Calculated properties

LaRhGe3 in I4mm, (100) facet, 8.9-Å-thick slab / GGA-PBE / calculated band gap: 0.00 eV [lab value: bulk LaRhGe3 (I4mm): band gap 0 eV (a metal, no gap)]
α-quartz germanium dioxide, (0001) facet, 5.6-Å-thick slab / GGA-PBEsol / ionization potential: 7.98 eV
ordered WSe0.5Te1.5 in Pm, arsenic dopant on a tellurium site (site 1 of 6), on 1 of 12 sublattice sites / PBE+D3(BJ) / substitution energy: 0.60 eV
SnBiSbTe4 in R3m, sheet, 2 layers / DFT-LDA / electron affinity: 4.63 eV